r²SCAN predicts that Co2 Pt1 (I4$_1$/amd) has a nearest neighbours (Co–Co) of 2.51 Å and a nearest neighbours (Co–Pt) of 2.56 Å.
r²SCAN+rVV10 predicts that Ba1 Br5 Cs2 Li1 (Cmc2$_1$) has an energy above hull of 47 meV/atom, a cohesive energy of 3.53 eV/atom and a density of 3.91 g/cm³.
r²SCAN predicts that K2 S5 Ti2 (C2/c) has a quadrupole coupling size (Ti) of 12.9 MHz and a highest NQR line (Ti) of 2.76 MHz.
r²SCAN predicts that Na1 Nb1 S6 (Cc) has a r2SCAN gap without the coupling of 1.87 eV.
r²SCAN predicts that Ta8 Tc1 (I4/mmm) has a permittivity at 633 nm (ε1) of 1.6 and a permittivity at 633 nm (ε2) of 16.
r²SCAN predicts that Ag2 S6 Sc2 Zr1 (P-31m) has a hole mass (in the ab plane) of 0.79 m_e and a hole mass (along c) of 0.38 m_e.
r²SCAN predicts that La2Ag3Ga4Al (P-4m2) has an electrons per atom (filled shells, Ga 4s) of 1.2, a band centre from the Fermi level (filled shells, Ga 4s) of -6.42 eV, an electrons per atom (filled shells, Ga 4p) of 2.3, a band centre from the Fermi level (filled shells, Ga 4p) of -2.57 eV, an electrons per atom (filled shells, Al 3p) of 2.1 and a band centre from the Fermi level (filled shells, Al 3p) of -3.38 eV.
GW (G₀W₀@r²SCAN) gives SnNb2O6 (C2/c) a computed band gap of 3.07 eV. In experiments on it, the band gap is 2.4 eV.
r²SCAN gives Ir1 La3 Mg1 (P-1) a mean Bader charge (La) of 0.94 e, a mean Bader charge (Mg) of -0.82 e and a mean Bader charge (Ir) of -2.00 e.
r²SCAN+rVV10 gives C$_{10}$H$_6$O$_6$ (C2/c) a distance to the next valence band of 0.10 eV.
r²SCAN+rVV10 predicts that C2H14Cl2CuN10O14 (P-1) has an energy above hull of 492 meV/atom, a cohesive energy of 3.64 eV/atom and a density of 2.21 g/cm³.
r²SCAN predicts that Ga1 Nb4 Ni1 (P4/mcc) has an electrons per atom (filled shells, Nb 4d) of 4.2, a band centre from the Fermi level (filled shells, Nb 4d) of -1.99 eV, an electrons per atom (filled shells, Ni 3d) of 8.7, a band centre from the Fermi level (filled shells, Ni 3d) of -2.82 eV, an electrons per atom (filled shells, Ga 4s) of 1.0 and a band centre from the Fermi level (filled shells, Ga 4s) of -7.17 eV.